We ran DFT (PBEsol) on InGa3B4O12 (space group R32) and found that its volume is 9.5 Å³ per atom.
When orthorhombic LiBiMoO6 (space group Imma) is calculated with r2SCAN meta-GGA, the volume is 15.8 Å³ per atom.
We ran LAK on PdFe3 (space group Cmmm) and found that its net moment is 2.24 μB per atom.
When hexagonal Mg7Ti (space group P-6m2) (+1.5% isotropic strain within the (0001) plane) is calculated with EAM (force field), the volume is 22.2 Å³ per atom.
We ran rev-vdW-DF2 on trigonal CrSSe (space group P3m1) ((0001) plane strained biaxially by -4.5%, remaining dimensions unchanged) and found that its mean distance to the nearest neighbour is 2.341 Å, its shortest distance from Se to its first shell of neighbours is 2.467 Å and its longest distance from Se to its first shell of neighbours is 2.467 Å.
When YScAl2O6 (space group P21/c) is calculated with DFT (PBE), the mean distance from the Y site to its 4 nearest neighbours is 2.223 Å.
When PdAu (space group R-3m) (-1% biaxial strain in the (0001) plane) is calculated with PET-MAD-S 1.6 (machine-learned potential), the energy relative to the unstrained cell is 1.747 meV/atom and the mean in-plane stress, positive in tension is -1.759 GPa.
When a nanosheet of CdSiSeTe2 is calculated with DFT (PBEsol) (remark: doubtful), the work function is 4.74 eV.
When monoclinic Ag3SiP7 (space group P21/m) is calculated with PET-OMat-S (machine-learned potential), the bulk modulus is 69 GPa.
When rock-salt rubidium iodide is calculated with PET-MAD-S 1.6 (machine-learned potential), the volume is 50.6 Å³ per atom. In experiments on it, the volume is 49.47 Å³/atom (diffraction).
We ran WC on tetragonal NbTiN2 (space group P4/mmm) and found that its density of states within about 0.2 eV of the Fermi level is 0.440 states/eV per atom and its mean Fermi velocity is 8.051 10⁵ m/s.
We ran DFT (PBE) on rhombohedral NaAgClBr (space group R3m) and found that its bulk modulus is 28 GPa.
We ran HSE06 hybrid DFT on tetragonal Cs2Pb2Cl3I3 (space group P-4m2) (at 1.5 GPa) and found that its calculated band gap is 2.46 eV.
We ran PET-OMat-S (machine-learned potential) on trigonal Mo3CrN4 (space group P-3m1) (P3m1 chemical order, 12% hetero-pairs) and found that its volume is 9.7 Å³ per atom.
When monoclinic AuInSn (space group Cm) is calculated with DFT (PBEsol), the volume is 23.3 Å³ per atom.
When Ti2CGe MAX phase (under uniaxial strain of -2.25% in the [0001] direction, other dimensions fixed) is calculated with DFT (PBEsol), the energy relative to the unstrained cell is 7.861 meV/atom and the uniaxial stress, positive in tension is -7.603 GPa.
When zinc-blende boron nitride is calculated with DFT (PBE), the density is 3.471 g/cm³, the mean distance to the nearest neighbour is 1.568 Å, the lattice constant a is 3.621 Å and the mean distance from the B site to its 4 nearest neighbours is 1.568 Å. Measurements on it find a density of 3.5 g/cm³ (cubic (zincblende), X-ray lattice constant) and a = 3.615 Å (zinc blende, 295 K, single-crystal x-ray diffraction).
When orthorhombic Cd5S4Se (space group Imm2) is calculated with HSE06@PBE, the calculated smallest direct gap is 1.789 eV.
When rhombohedral GeSb2S2Te2 (space group R3m) is calculated with r2SCAN+rVV10, the lowest optical phonon at the zone centre (negative if imaginary) is 37.65 cm⁻¹.
When rhombohedral NaYbTe2 (space group R-3m) is calculated with DFT (PBEsol), the lowest optical phonon at the zone centre (negative if imaginary) is 94.76 cm⁻¹, the mean electronic relative permittivity is 7.748, the long-wavelength refractive index (mean over directions) is 2.784 and the birefringence (extraordinary less ordinary index) is -0.463.
We ran PW91 on rock-salt GeS (space group Fm-3m) and found that its volume is 20.1 Å³ per atom. In the lab, GeS (Pnma) shows a volume of 20.48 Å³/atom (diffraction).
We ran DFT (PBE) on monoclinic GaAlNP (space group Cm) (-3% isotropic strain within the (010) plane) and found that its hole mass (harmonic mean over directions) is 0.279 m_e, its energy relative to the unstrained cell is 19.10 meV/atom and its mean in-plane stress, positive in tension is -6.570 GPa.
We ran DFT-LDA on rhombohedral InBAsSb (space group R3m) and found that its elastic Debye temperature is 318.4 K.
We ran DFT (PBE) on gray antimony (Sb) (ε_[11-20] = +1%, uniaxial) and found that its volume is 31.9 Å³ per atom. In experiments on unstrained Sb (R-3m), the volume is 30.20 Å³/atom (diffraction).